Simulation summary

We ran PET-MAD-S 1.6 (machine-learned potential) on tetragonal TiGe2 (titanium digermanide) (I4/mmm) and found that its volume is 15.9 Å³/atom. Measurements on TiGe2 (Fddd) find a volume of 15.97 Å³/atom (diffraction). When RuCoPtNi (Pmmm) is calculated with vdW-DF-cx, the volume is 12.4 Å³/atom. When alpha-quartz silica (P3221) (-4.5% biaxial strain in the (0001) plane) is calculated with Tersoff (force field), the volume is 13.1 Å³/atom. In experiments on unstrained SiO2 (P3221), the volume is 12.55 Å³/atom (diffraction). When rhombohedral LiAg3Cl2Br2 (R-3m) (at 1 GPa) is calculated with MACE-MPA-0 (machine-learned potential), the volume is 21.9 Å³/atom. We ran SevenNet-l3i5 (machine-learned potential) on rhombohedral GeSb2Se2Te2 (R-3m) and found that its volume is 28.1 Å³/atom. We ran PBEsol on CaMg14Nb (P-6m2) (+1.6% biaxial strain in the (0001) plane) and found that its volume is 23.3 Å³/atom. We ran PBE on hexagonal MoWN2 (P-6m2) and found that its volume is 10.3 Å³/atom. When trigonal SnLi2N2 (P-3m1) (+1.5% uniaxial strain along [0001]) is calculated with PET-OMat-S (machine-learned potential), the volume is 10.4 Å³/atom.